NbVO₅ (space group P4/n) by r²SCAN+U+rVV10 -> calculated minimum direct band gap 2.43 eV
BaMg5Bi4 (space group P-3m1) by HSE06 -> calculated minimum direct band gap 0.66 eV
Cu₂ZnSiTe₄ (space group Pmn2₁) by HSE06+D3 -> calculated minimum direct band gap 1.38 eV, crystallographic density Dx 5.95 g cm⁻³, energy relative to the most stable decomposition products -6 meV per atom [measured: Cu2ZnSiTe4 (tetragonal): density 5.795 g/cm³ (from X-ray cell); Cu2ZnSiTe4 (tetragonal, I-42m): band gap 1.47 eV]
SiSeS (space group P2₁/c) by HSE06 -> calculated minimum direct band gap 3.69 eV
ordered Mg₀.₈Cd₀.₂Se (space group I4̄) by HSE06 -> calculated minimum direct band gap 3.20 eV
AgAlTe₂ (space group I4̄2d) by HSE06 -> calculated minimum direct band gap 2.12 eV, bandgap calculated with spin–orbit coupling (SOC) 1.92 eV [measured: band gap 2.27 eV, band gap 2.27 eV (chalcopyrite, direct)]
monoclinic RbTaO₃ by HSE06 -> calculated minimum direct band gap 5.25 eV
Ba₂ZnTeO₆ (space group Fm3̄m) by r²SCANh -> calculated minimum direct band gap 2.58 eV, bandgap calculated with spin–orbit coupling (SOC) 2.58 eV, crystallographic density Dx 6.98 g cm⁻³, energy relative to the most stable decomposition products -47 meV per atom [measured: Ba2ZnTeO6 (12-layer polytype, R-3m): band gap 3.52 eV (powder, UV-visible absorption)]
In5P3S3 (space group Pmm2) by HSE06 -> calculated minimum direct band gap 1.73 eV
Ga2TeSe2 (space group I41md) by HSE06 -> calculated minimum direct band gap 2.56 eV, bandgap calculated with spin–orbit coupling (SOC) 2.20 eV
CaTaO₂N (space group Pmc2₁) by HSE06 -> calculated minimum direct band gap 2.82 eV, bandgap calculated with spin–orbit coupling (SOC) 2.71 eV, crystallographic density Dx 7.23 g cm⁻³, energy relative to the most stable decomposition products 13 meV per atom [measured: CaTaO2N (Pnma): optical gap 2.4 eV (powder, diffuse reflectance onset)]
CsMgNbO₄ (space group F4̄3m) by HSE06 -> calculated minimum direct band gap 5.55 eV
BaGa4O7 (space group C2/c) by HSE06 -> calculated minimum direct band gap 4.25 eV
K₂NaVOF₅ (space group I4mm) by r²SCAN+U -> calculated minimum direct band gap 2.33 eV
La₃Ga₅O₁₂ (space group Ia3̄d) by HSE06 -> calculated minimum direct band gap 4.77 eV, bandgap calculated with spin–orbit coupling (SOC) 4.76 eV, crystallographic density Dx 6.28 g cm⁻³, energy relative to the most stable decomposition products -10 meV per atom
CdAlBiTe (space group Pmn2₁) by HSE06 -> calculated minimum direct band gap 0.76 eV, bandgap calculated with spin–orbit coupling (SOC) 0.32 eV
Al₂GeTe (space group I4̄2d) by HSE06 -> calculated minimum direct band gap 1.61 eV, bandgap calculated with spin–orbit coupling (SOC) 1.45 eV
NaAg₂GaF₆ (space group P2₁/c) by r²SCAN0 -> calculated minimum direct band gap 5.37 eV, crystallographic density Dx 5.49 g cm⁻³, energy relative to the most stable decomposition products -16 meV per atom
PbTi2O6 (space group C2/m) by HSEsol -> calculated minimum direct band gap 2.73 eV, crystallographic density Dx 6.32 g cm⁻³, energy relative to the most stable decomposition products 26 meV per atom
Ba₅Cr₅O₁₄ (space group P3̄m1) by HSE06 -> calculated minimum direct band gap 0.59 eV
MgZnTeS (space group P3m1) by r²SCAN+rVV10 -> calculated minimum direct band gap 2.13 eV
Cu₂SiTe₃ (space group Cc) by HSEsol -> calculated minimum direct band gap 1.10 eV, crystallographic density Dx 5.87 g cm⁻³, energy relative to the most stable decomposition products -5 meV per atom [measured: Cu2SiTe3 (phase not stated): density 5.47 g/cm³]
BeP₂ (space group C2/c) by HSE06 -> calculated minimum direct band gap 1.65 eV
Sb₂SiO₅ (space group Cmc2₁) by HSE06 -> calculated minimum direct band gap 4.43 eV, bandgap calculated with spin–orbit coupling (SOC) 4.34 eV, crystallographic density Dx 5.25 g cm⁻³, energy relative to the most stable decomposition products 79 meV per atom